DFT results

With PBEsol, we obtain for trigonal LiFeO6Cl [P312, no. 149] (remark: without LO-TO splitting) an ω_max(Γ) of 768 1/cm. Calculations on La3Te2S [P-3m1] with r2SCAN yield a D(E) averaged from about 0.2 eV below to about 0.2 eV above EF of 0.678 states/eV per atom. With PBEsol, we obtain for AuCuGa2O4 [P-6m2] (at 8 GPa) (remark: without LO-TO splitting) an ω_max(Γ) of 768 1/cm. Calculations on rhombohedral In3GaSe6 (indium gallium selenide) [R3, no. 146] with LDA yield a D(E) averaged from about 0.2 eV below to about 0.2 eV above EF of 0.151 states/eV per atom. Calculations on trigonal ScInGa2N4 (scandium indium gallium nitride) [P3m1, no. 156] with r2SCAN (remark: without LO-TO splitting) yield an ω_max(Γ) of 694 1/cm. With vdW-DF-cx, we obtain for rhombohedral Cd4S2SeTe [R3m, no. 160] (+1.5% uniaxial deformation along [1-100]) a ΔE vs. the undeformed cell of 0.651 meV per atom and a uniaxial normal stress (compression negative) of 0.596 GPa. Calculations on orthorhombic Rh-Ga-Al-Sn compound Rh4GaAlSn2 [Pmmm, no. 47] with PBEsol yield a bulk modulus B of 187 GPa. Calculations on hexagonal Sr-Mg-Al compound SrMgAl4 [P6/mmm, no. 191] (-1% uniaxial deformation along [11-20]) with r2SCAN yield a calculated Eg of 0.00 eV. Calculations on tetragonal ditungsten boride (W2B) [I4/mcm, no. 140] (ε = +4.5% along [100], all other strain components zero) with r2SCAN yield a mean nearest-neighbor separation of 2.397 angstrom, a shortest W–neighbor distance in the first coordination shell of 2.407 angstrom and a distance from tungsten to the furthest atom in its first coordination sphere of 3.102 angstrom. Calculations on monoclinic SrGa4O7 (strontium gallium oxide) [C2/c, no. 15] with MACE-MPA-0+D3(BJ) (machine-learned potential) yield a V/N of 14.5 Å3/atom. In the lab, it shows a volume of 14.11 Å³/atom (diffraction). Calculations on monoclinic YLu3Sb2Te2 [Cm, no. 8] with PET-OMAD-S (machine-learned potential) yield a bulk modulus B of 52 GPa. Calculations on trigonal Hf2TiSiC4 [P3m1, no. 156] with LDA (VWN) yield a calculated smallest direct gap of 0.970 eV. Calculations on tetragonal Mg-Ni-Al compound MgNi2Al [P4/mmm, no. 123] with r2SCAN yield a bulk modulus B of 135 GPa. With HSE06, we obtain for monoclinic Sr2Al2O5 (strontium aluminum oxide) [C2/m, no. 12] a calculated Eg of 5.66 eV. With PBEsol, we obtain for orthorhombic Ca4InGa5Si2 (calcium indium gallium silicide) [Imm2, no. 44] a D(E) averaged from about 0.4 eV below to about 0.4 eV above EF of 0.399 states/eV per atom. Calculations on tetragonal BaAuAlGe2 (barium gold aluminum germanide) [I4mm, no. 107] with PBEsol (remark: without LO-TO splitting) yield an ω_max(Γ) of 285 1/cm. With r2SCAN, we obtain for rhombohedral Cd2Zn3S2Te3 [R3m, no. 160] a calculated Eg of 0.50 eV. With r2SCAN+SOC, we obtain for triclinic In6N2P2SbAs [P1, no. 1] (remark: doubtful: it includes the strain energy of another functional's geometry) a ΔEf of -0.13 eV atom⁻¹. With r2SCAN+D3(BJ), we obtain for ZrSn2Se4Te2 [P3m1] (-0.75% biaxial strain in the (0001) plane) (remark: without LO-TO splitting) an ω_max(Γ) of 251 1/cm. Calculations on monoclinic V2NbC2 (vanadium niobium carbide) [C2/c, no. 15] with PBEsol yield a Debye temperature (elastic) of 670.4 K. With HSE06, we obtain for cubic Pt-Mn compound PtMn [Pm-3m, no. 221] (remark: not the ground state) a D(E) averaged from about 0.2 eV below to about 0.2 eV above EF of 0.443 states/eV per atom, a near-EF spin polarization of -40.48 % and a maximum local spin moment of 4.396 Bohr magnetons. In the lab, PtMn (P4/mmm) shows an ordered moment of 4.3 μB (for Mn, neutron diffraction). With WC, we obtain for rhombohedral Na2Li2CaP2 (sodium lithium calcium phosphide) [R-3m, no. 166] (keeping the Na2Li2SrP2 lattice) a lowest optical-branch frequency at the BZ center (negative for an imaginary mode) of 115.8 1/cm. With r2SCAN, we obtain for rhombohedral InAl4N5 (indium aluminum nitride) [R-3m, no. 166] (at 4 GPa) a lowest optical-branch frequency at the BZ center (negative for an imaginary mode) of 125.6 1/cm, an orientation-averaged phonon thermal conductivity at room temperature of 21.62 W/m·K, a κL perpendicular to c at room temperature of 25.44 W/m·K, a c-axis lattice thermal conductivity at room temperature of 13.98 W/m·K and an isotopically pure lattice thermal conductivity κ_pure at room temperature, averaged over x, y and z of 21.65 W/m·K. With r2SCAN, we obtain for rhombohedral CoPtNiSi3 (cobalt platinum nickel silicide) [R3m, no. 160] a ΔEf of -0.33 eV atom⁻¹. Calculations on β-beryllium oxide with PBEsol yield a lowest optical-branch frequency at the BZ center (negative for an imaginary mode) of 180.3 1/cm. Calculations on hexagonal Zr4AlC2Sb [P-6m2, no. 187] with PBEsol yield a lowest optical-branch frequency at the BZ center (negative for an imaginary mode) of 72.50 1/cm, an e-ph resistivity at room temperature (I ∥ ab) of 20.73 μΩ·cm, a c-axis resistivity due to electron-phonon scattering at room temperature of 102.4 μΩ·cm, an electron-phonon coupling parameter of 0.370 and an electron mean free path at room temperature of 7.102 nm. With HSE06, we obtain for Ti2CuAg3 [P-6m2] (+1.5% biaxial strain in the (11-20) plane, other dimensions held) a calculated Eg of 0.00 eV. With rev-vdW-DF2, we obtain for K2NaIBr2 [Immm] (remark: doubtful: it includes the strain energy of another functional's geometry) an alloy formation enthalpy from the Immm parent compounds K2NaI3 and K2NaBr3 of 6.319 meV per atom. With r2SCAN, we obtain for trigonal In3AlAs2Bi2 [P3m1, no. 156] (keeping the In3AlAs2Sb2 lattice) a calculated Eg of 0.00 eV. With PBEsol, we obtain for LaAu2Ga2 [I4/mmm] a ΔEf of -0.69 eV atom⁻¹. Calculations on monoclinic Y2InSc3O6 (yttrium indium scandium oxide) [C2/m, no. 12] with MACE-MPA-0 (machine-learned potential) yield a V/N of 16.9 Å3/atom. Calculations on rhombohedral Cd5SeTe4 [R-3m, no. 166] with SevenNet-0 (machine-learned potential) (remark: without LO-TO splitting) yield an ω_max(Γ) of 131 1/cm.